DFT results

We ran HISS on SrSn4Se5 [Immm] (-1% uniaxial deformation along [010]) and found that its theoretical direct band gap is 0.592 eV, its strain energy per atom is 1.178 meV/atom and its σ (uniaxial, tension positive) is -1.373 GPa.
We ran r²SCAN on Pt2Au [I4/mmm] and found that its electron-phonon resistivity at 300 K is 13 μΩ cm.
When Pd5Ge [C2/m] (with the lattice vectors of Cu5Ge) is calculated with HSE, the theoretical band gap E_g is 0.0 eV.
We ran GGA-PBEsol on Ca2AgSb [Fm-3m] and found that its minimum optical phonon frequency ω_min at the Γ point (imaginary modes negative) is 64.26 cm^-1.
We ran SevenNet-0 (machine-learned potential) on SbTeO [I4/mmm] (remark: doubtful: it relaxed to a cell whose proportions differ from the given one's by over 8%) and found that its average volume per atom is 23 Å^3/atom.
We ran HSE on beta-YPS ((001) biaxial strain, ε = +2%) and found that its theoretical band gap E_g is 6.3 eV.
When SrBi2HfO6 [R3] (at 4 GPa) is calculated with GGA-PBEsol, the average volume per atom is 15 Å^3/atom.
When ordered Zr2Ge0.5Si0.5 [I422] ((100) in-plane biaxial strain of -4.5%, no out-of-plane cell relaxation) is calculated with HSE, the theoretical band gap E_g is 0.0 eV.
When AlPSiS [P3m1] is calculated with GAM, the average high-frequency dielectric constant is 6.614, the long-wavelength refractive index n_∞ averaged over polarisation directions is 2.572 and the birefringence Δn (n_e − n_o) is -0.518.
We ran r²SCAN on Hf4CO [P2/m] and found that its average volume per atom is 16 Å^3/atom.
We ran r²SCAN on Li2LuYSe4 [P2/m] (with the lattice vectors of Li2LaYSe4) and found that its average nearest-neighbour interatomic distance is 2.885 Å and its average nearest-neighbor distance at the 6-coordinate Lu site is 2.862 Å.
When sodium metaborate (NaBO2) [Cmc21] (-3% uniaxial deformation along [010]) is calculated with GGA-PBEsol, the theoretical direct band gap is 4.144 eV.
When Zr2TiPd2In3 [Amm2] is calculated with PET-OMat-S (machine-learned potential), the enthalpy of formation is -0.5 eV/atom.
We ran r²SCAN on orthorhombic bismuth vanadium tetraoxide and found that its enthalpy of formation is -2.1 eV/atom.
We ran GGA-PBEsol on ordered Fe3Sn0.5Si0.5 [P4/mmm] and found that its electronic density of states near the Fermi level (within about 0.2 eV) is 0.787 states/eV per atom, its degree of spin polarisation around E_F is -26.78 %, its polycrystalline shear modulus in the Voigt-Reuss-Hill approximation is 76.27 GPa, its Young's modulus E in the Hill approximation is 203.3 GPa, its c11 is 354.0 GPa and its c12 is 91.34 GPa.
When ordered Mg0.5Cd0.5O [R-3m] ((0001) biaxial strain, ε = -1%) is calculated with r²SCAN, the a-axis lattice constant is 3.109 Å, the lattice parameter c is 15.86 Å, the volumetric mass density is 6.332 g/cm³, the average nearest-neighbour interatomic distance is 2.181 Å, the shortest bond length from O to its first coordination sphere is 2.128 Å and the longest O–neighbour distance in the first coordination sphere is 2.339 Å.
When Na6TePo2 [Immm] is calculated with r²SCAN, the static dielectric constant ε_0 is 7.
When MgGa2HfO6 [R3] (+1.2% uniaxial deformation along [11-20]) is calculated with GGA-PBEsol, the static dielectric constant ε_0 is 16.
When In3Al2P2As3 [Imm2] (shear strain of +4.5% between the [100] and [001] directions) is calculated with MACE-MPA-0 (machine-learned potential) (remark: without LO-TO splitting), the maximum zone-center phonon frequency (no LO-TO splitting) is 381 cm^-1.
When PtRh [R-3m] is calculated with r²SCAN, the theoretical band gap E_g is 0.0 eV.
When SrMgS2O8 [R-3] is calculated with DFT-LDA, the m_e* is 0.49 m_e.
When Pt3InSb [P-6m2] is calculated with MACE-MPA-0 (machine-learned potential) (remark: doubtful: the cell is unstable against strain in DFT), the c11 is 147.5 GPa, the c12 is 181.5 GPa, the c13 is 98.46 GPa, the c33 is 234.7 GPa and the c44 is 25.43 GPa.
We ran DFT-LDA on MgTiRhIn [F-43m] and found that its theoretical band gap E_g is 0.5 eV.
We ran GGA-PBEsol on YZnBC [P4/nmm] and found that its incompressibility is 129 GPa.
When Au5Ge [P-1] is calculated with r²SCAN, the electronic density of states near the Fermi level (within about 0.4 eV) is 0.316 states/eV per atom.
We ran r²SCAN+rVV10 on CaF2-type cobalt disilicide and found that its electronic density of states near the Fermi level (within about 0.2 eV) is 0.323 states/eV per atom and its ⟨v_F⟩ is 7.879 10⁵ m/s.
When RbPtO6Br [P312] is calculated with GGA-PBEsol (remark: without LO-TO splitting), the maximum zone-center phonon frequency (no LO-TO splitting) is 674 cm^-1.
We ran evGW0@r²SCAN on lithium metathiogermanate (Li2GeS3) [Cc] and found that its theoretical direct band gap is 4.736 eV.
When IrSiGe [Pmn21] is calculated with PET-OMat-S (machine-learned potential), the incompressibility is 150 GPa.
As measured, LaSeF (P63/mmc) has a band gap of 2.81 eV (powder, diffuse reflectance). We ran HSE on lanthanum fluoroselenide (LaSeF) [P63/mmc] and found that its theoretical band gap E_g is 2.6 eV.
When TiInSn [Cmcm] is calculated with GGA-PBEsol, the electronic density of states near the Fermi level (within about 0.2 eV) is 0.615 states/eV per atom, the polycrystalline shear modulus in the Voigt-Reuss-Hill approximation is 51.00 GPa, the Young's modulus E in the Hill approximation is 129.1 GPa, the isotropic Poisson ratio (VRH) is 0.265, the isotropic aggregate V_P is 4.552 km s⁻¹ and the polycrystalline transverse sound velocity is 2.572 km s⁻¹.
When zinc blende germanium carbide is calculated with PET-OMAD-S+D3(BJ) (machine-learned potential), the direction-averaged lattice contribution to the thermal conductivity at 300 K is 283.7 W/m·K and the average lattice thermal conductivity of the isotopically pure crystal at 300 K is 1018 W/m·K.